dolomite (CaMgC2O6), at 9 GPa by GGA-PBE → atomic volume 10.2 Å^3/atom [expt.: CaMgC2O6 (R-3) at ambient pressure: volume = 10.69 Å³/atom (diffraction)]